First-principles data

| Crystal | Symmetry | Case | experiment | Theory | Remark | Result |
|---|---|---|---|---|---|---|
| Ba1 La2 Ru1 | R3m, No. 160 | - | - | vdW-DF-cx | - | electronic density of states near the Fermi level (within about 0.2 eV) 0.670 states/eV per atom |
| C2 Nb3 Sb2 Ta1 | P3m1, No. 156 | - | - | r2SCAN+SOC | - | electronic density of states near the Fermi level (within about 0.2 eV) 0.471 states/eV per atom |
| Au2 Bi1 In2 Sb1 | P-4m2, No. 115 | - | - | r²SCAN | - | electronic density of states near the Fermi level (within about 0.2 eV) 0.341 states/eV per atom |
| C4 Hf1 Nb2 Ta1 | Pmmm, No. 47 | same cell size and shape as TiNb2TaC4 | - | PBEsol | - | electronic density of states near the Fermi level (within about 0.2 eV) 0.336 states/eV per atom |
| Hf1 Mo1 S3 Te1 | P3m1, No. 156 | - | - | rev-vdW-DF2 | - | electronic density of states near the Fermi level (within about 0.2 eV) 0.680 states/eV per atom; Voigt–Reuss–Hill shear modulus 13.91 GPa; Young's modulus (Voigt–Reuss–Hill average) 37.91 GPa; elastic tensor component C11 92.01 GPa; elastic tensor component C12 70.45 GPa; elastic tensor component C13 15.97 GPa |
| Co1 La2 Sn1 | R3m, No. 160 | - | - | HSE06 | doubtful: the average over energy may be far from the value at the Fermi level itself, and can even change the other way | electronic density of states near the Fermi level (within about 0.2 eV) 0.840 states/eV per atom |
| As2 Cr3 O2 Sr2 | I-4m2, No. 119 | - | As2 Cr3 O2 Sr2 (I4/mmm): ordered moment 3.34 μB (for Cr, neutron powder diffraction) | LDA+U | - | electronic density of states near the Fermi level (within about 0.2 eV) 0.359 states/eV per atom; spin polarization near E_F 20.97 %; maximum site-projected spin moment 3.794 μ_B |
| Al3 Nb2 | P4/m, No. 83 | same cell size and shape as Zr2Al3 | - | r2SCAN-L | - | electronic density of states near the Fermi level (within about 0.2 eV) 0.570 states/eV per atom |